## LaHfGa2 (space group Cmmm)
GGA-PBEsol results
remark: doubtful: it relaxed to a cell whose proportions differ from the given one's by over 8%
cell volume per atom: 21.3 Å^3/atom

## Ti6Mn3TlIn2 (space group Cmmm, No. 65)
PET-OMat-S (machine-learned potential) results
cell volume per atom: 16.4 Å^3/atom

## fcc Au, +1.5% uniaxial strain along [001]
r²SCAN results
remark: doubtful: the k-mesh, or the interpolation on it, may be too coarse
cell volume per atom: 17.5 Å^3/atom
experiment: unstrained Au (Fm-3m): volume = 16.96 Å³/atom (diffraction)

## ZnGa2SiP4 (space group I-42m, No. 121)
rev-vdW-DF2 results
cell volume per atom: 19.8 Å^3/atom

## BeCdO2 (space group Pmn2_1, No. 31)
HISS+SOC results
cell volume per atom: 10.1 Å^3/atom

## GeSi2 (space group Imma, No. 74)
r²SCAN results
cell volume per atom: 20.9 Å^3/atom

## tetragonal PbTiO3 (space group P4mm, No. 99), -1.2% uniaxial strain along [100]
SevenNet-0 (machine-learned potential) results
cell volume per atom: 14.3 Å^3/atom
experiment: unstrained PbTiO3 (P4mm): volume = 12.67 Å³/atom (158 K, diffraction)

## Ti2As3S (space group P4mm, No. 99)
rev-vdW-DF2 results
cell volume per atom: 17.0 Å^3/atom

## CdCN2 (space group I-42d, No. 122), -1.5% biaxial strain in the (100) plane
PET-OMAD-S+D3(BJ) (machine-learned potential) results
cell volume per atom: 15.9 Å^3/atom
experiment: unstrained CdCN2 (R-3m): volume = 13.10 Å³/atom (diffraction)

## MnCu2Sb (space group Fm-3m, No. 225)
r²SCAN results
cell volume per atom: 15.5 Å^3/atom

## Ga3BN4 (space group P6_3mc, No. 186)
GGA-PBEsol results
cell volume per atom: 9.8 Å^3/atom

## Sr2SnO3F2 (space group P4/nmm, No. 129)
GGA-PBEsol results
cell volume per atom: 15.1 Å^3/atom